ordered NiGe0.125Si0.875 (Pm) (under uniaxial strain of +1.5% in the [100] direction) was studied in PBEsol, where its cell volume per atom equals 12.0 Å³ per atom.
AlLuO3 (P3m1) was studied in PBE, where its cell volume per atom equals 12.5 Å³ per atom.
As measured, unstrained TiS2 (P-3m1) has a volume of 18.96 Å³/atom (diffraction). Within PBE+D3(BJ), titanium disulphide (TiS2) (P-3m1) (+2.4% (0001) biaxial strain) is found to have a cell volume per atom of 18.6 Å³ per atom.
Measurements on LiCl (Fm-3m) find a volume of 17.00 Å³/atom (diffraction). Within r²SCAN, wurtzite lithium chloride is found to have a cell volume per atom of 20.2 Å³ per atom.
TiTaSiGe (Pmm2) (+0.8% (010) biaxial strain) was studied in PBEsol, where its cell volume per atom equals 15.6 Å³ per atom.
Ag5InSnSb (Pmm2) was studied in PW91, where its cell volume per atom equals 21.0 Å³ per atom.
Hf4ZrN5 (R-3m) (+3% biaxial strain in the (010) plane) was studied in AM05, where its cell volume per atom equals 12.0 Å³ per atom.
Zr4Si3Ge (P2/m) was studied in PBE, where its cell volume per atom equals 18.6 Å³ per atom.
Within SevenNet-l3i5 (machine-learned potential), ordered Hf0.25Zr0.75O2 (Amm2) is found to have a cell volume per atom of 11.6 Å³ per atom.
La2TaNbO8 (C2) (-0.75% (100) biaxial strain) was studied in PET-OMat-S+D3(BJ) (machine-learned potential), where its cell volume per atom equals 13.7 Å³ per atom.
HfTaTi2O8 (Pmmm) (+0.5% biaxial strain in the (001) plane) was studied in r²SCAN, where its cell volume per atom equals 11.5 Å³ per atom.
In experiments on unstrained KAg2PS4 (I-42m), the volume is 22.56 Å³/atom (diffraction). KAg2PS4 (I-42m) (+1% (100) biaxial strain) was studied in PET-MAD-S 1.6 (machine-learned potential), where its cell volume per atom equals 22.9 Å³ per atom.